DFT results

With MACE-MPA-0 (machine-learned potential), we obtain for the Ru-Fe-Ni compound RuFe2Ni [#123] (remark: doubtful: the cell is unstable against strain in DFT) an elastic stiffness coefficient c11 of 199.7 GPa, an elastic stiffness coefficient c12 of 202.0 GPa, an elastic stiffness coefficient c13 of 141.9 GPa, an elastic stiffness coefficient c33 of 227.4 GPa and an elastic stiffness coefficient c44 of 120.8 GPa. With rev-vdW-DF2, we obtain for Al2CS(11-20) [#166] (9.6 Å film) an ionization energy of 4.75 eV. Calculations on substitutional As on the Se site (4-fold site) in GeSc2Se2Te2 [#44] (25% As) with WC yield a calculated HOMO-LUMO energy gap ΔEHL of 0.000 eV. With r2SCAN meta-GGA, we obtain for NiCoGeSi [#26] a ΔEf of -0.29 eV per atom. With DFT (PBEsol), we obtain for In3NAs2(100) [#119] (6.1 Å film) a WF of 4.64 eV. Calculations on the (11-20) surface of HfSiC2 [R3m] (6.6 Å film) with PBE0@PBE yield a calculated lowest direct band-gap energy E_dir of 2.356 eV. Calculations on the (11-20) facet of cadmium chromium selenide CdCrSe2 [#160] (4.2 Å film) with PET-OMat-S (machine-learned potential) yield a specific surface energy of 0.24 J/m^2. Calculations on a nanosheet of Sb4SeSTe4 [#6] (1 layer) with optB88-vdW (remark: doubtful) yield an ionization energy of 5.48 eV. Calculations on substitutional Al on the Sn site in SnSi5C6 [#8] (1 in 4) with r2SCAN meta-GGA (remark: doubtful: it includes the strain energy of another functional's geometry) yield a substitutional energy of -1.67 eV. With DFT (PBEsol), we obtain for substitutional Bi on the Sn site in ordered Sn0.5Si0.5O2 [#65] (1 in 8) (remark: doubtful) a total magnetization of the cell of 0.172 μB and a highest spin moment of any atom of 0.022 μB. Calculations on substitutional vanadium on the Mo site in ordered W0.75Mo0.25S2 [#187] (1 in 4) with rev-vdW-DF2 yield a calculated largest eigenvalue gap in the neighborhood of the Fermi level of 0.712 eV and a calculated HOMO-LUMO energy gap ΔEHL of 0.000 eV. When W0.75Mo0.25S2 (alloy, P63/mmc) is measured, the optical gap is 1.9 eV (1 layer, reflectance contrast at room temperature). With MACE-MPA-0 (machine-learned potential), we obtain for a neutral vacancy on the Si sublattice in MoSiC2 [#115] (32-atom cell, from the pure elements) an E_form of 2.92 eV. Calculations on disodium selenite (Na2SeO3) [#150] with DFT (PBEsol) yield a calculated largest eigenvalue gap in the neighborhood of the Fermi level of 3.956 eV and a calculated HOMO-LUMO energy gap ΔEHL of 3.956 eV. Calculations on the (010) facet of thallium gallium aluminum phosphide TlGaAlP3 [#44] (4.0 Å film) with r²SCAN+D3(BJ) yield an ionization energy of 5.50 eV. With DFT (PBEsol), we obtain for a neutral vacancy on the Cu sublattice in Cu-Al compound Cu2Al3 [#71] (35-atom cell) a mean outward NN displacement Δr around the defect of -0.018 Å and a largest host-atom relaxation distance of 0.099 Å. Calculations on Mg2SO(110) [#123] (19.4 Å film) with DFT (PBE) yield an average nearest-neighbor distance ⟨dNN⟩ of 2.239 Å, a height difference between the highest and lowest nuclei in the film of 18.22 Å and a smallest interatomic separation of 2.023 Å.